Simulation summary

| Compound | Space group | Case | Functional | Remark | Result | expt. |
|---|---|---|---|---|---|---|
| Ni3Ge (nickel germanide) | I4/mmm, tetragonal | (100) slab, 5.4 Å film | hybrid DFT (HSE06) | - | calculated E_gap 0.0 eV | - |
| KCrSeTe | R3m, rhombohedral | neutral K-site vacancy, 28-atom cell | DFT (PBEsol) | doubtful: the moment doesn't fit the electron count, so bands are partly filled on this k-mesh | net spin magnetization integrated over the cell 20.44 μ_B; largest local spin magnetic moment μ_spin 3.009 μ_B | - |
| V4ZnAlC2 (vanadium zinc aluminum carbide) | P-6m2, hexagonal | (11-20) slab, 4.3 Å film | DFT-LDA | doubtful: it includes the strain energy of another functional's geometry | surface formation energy 3.1 J/m² | - |
| orthorhombic lanthanum scandate | - | - | HSE06+BSE | - | BSE refractive index at 589 nm 2.170 | LaScO3 (Pnma): refractive index 2.15 (film, ellipsometry at 400 nm) |
| La2Cu3Pd3Ni4 | Cmmm | - | hybrid DFT (HSE06) | doubtful: it includes the strain energy of another functional's geometry | ΔE_f -0.4 eV atom⁻¹ | - |
| Ba4Zn4N (barium zinc nitride) | I4/mmm, tetragonal | - | r2SCAN+D4+SOC | - | electronic DOS in a window of about ±0.4 eV centered on the Fermi energy 0.687 states/eV per atom | - |
| BaCaZnSe3 (barium calcium zinc selenide) | Cmcm, orthorhombic | neutral Ba-site vacancy, 36-atom cell | DFT (PBEsol) | - | calculated largest spacing between adjacent energy levels near the Fermi level 1.823 eV; calculated E_LUMO − E_HOMO 0.000 eV | - |
| Sc5ZrSb6 | C2/m | neutral Sc vacancy (site 2 of 3), 48-atom cell | BEEF-vdW | - | electronic DOS in a window of about ±0.4 eV centered on the Fermi energy 0.280 states/eV per atom | - |